Computed values

HgCr2S4 in Fd-3m, +1.5% uniaxial strain along [001] by DFT-r2SCAN => magnetization M 0.86 μB/atom; vs lab value: unstrained HgCr2S4 (spinel, Fd-3m): saturation moment per atom = 0.78 μB (in a saturating field, metamagnetic, spiral order in zero field)
TiCsBr3 in P63/mmc, +3% equibiaxial strain in (0001), other strain components zero by DFT-PBEsol (remark: doubtful: the k-mesh, or the interpolation on it, may be too coarse) => magnetization M 0.28 μB/atom
alpha-chromic oxide, biaxially strained by +2% in the (10-10) plane by PBE+U => magnetization M 0.00 μB/atom
SbCrO3 in P4mm by DFT (LDA) => magnetization M 0.00 μB/atom
SnRuZrBa3O9 in Amm2 by DFT-PBE => magnetization M 0.14 μB/atom
manganese monotelluride in P63/mmc, biaxially strained by +1% in the (11-20) plane by PBE+rVV10L => magnetization M 0.00 μB/atom
Fe3SO6 in R3 by DFT-HSE06 => magnetization M 0.40 μB/atom
CuFeF3 in P21/c by DFT-r2SCAN => magnetization M 0.00 μB/atom
NiPtFeMn in Pmmm by SCAN => magnetization M 2.04 μB/atom
thulium monoantimonide in F-43m by DFT-PBE => magnetization M 1.00 μB/atom
CaCu5-type Co5La, -1.5% uniaxial deformation along [1-100] by DFT (LDA) => magnetization M 1.07 μB/atom; vs lab value: unstrained Co5La (P6/mmm): saturation moment per atom = 1.22 μB
lithium ferrophosphate in Pnma by revPBE (remark: not the ground state) => magnetization M 0.57 μB/atom; vs lab value: saturation moment per atom = 0.6286 μB (orthorhombic olivine, single crystal, in a saturating field, 5 K, pulsed-field magnetization)
ReCoTa in P3m1 by AM05 => magnetization M 0.68 μB/atom
TaTiSi in F-43m by LDA (VWN) => magnetization M 0.66 μB/atom
MnMgBr4, nanosheet by DFT-PBEsol => magnetization M 0.83 μB/atom
spinel cadmium selenochromite by revPBE => magnetization M 0.86 μB/atom; vs lab value: saturation moment per atom = 0.857 μB (extrapolated to 0 K)
TaFeS4 in P-6m2 by rev-vdW-DF2 => magnetization M 0.23 μB/atom
FeNiCo2 in I4/mmm by DFT-PBEsol => magnetization M 1.59 μB/atom
MnLa2O4 in P42/ncm by PBE+U => magnetization M 0.00 μB/atom
Pd6FeMn in P4/mmm by optB86b-vdW => magnetization M 1.07 μB/atom
NiFeB in Fmmm by SCAN => magnetization M 0.84 μB/atom
C14 Fe2Nb by PW91 => magnetization M 0.70 μB/atom
MnAu in C2/m, -1% biaxial strain in the (100) plane by DFT-PBEsol => magnetization M 0.00 μB/atom
RuTaO4 in Cmmm by LAK => magnetization M 0.17 μB/atom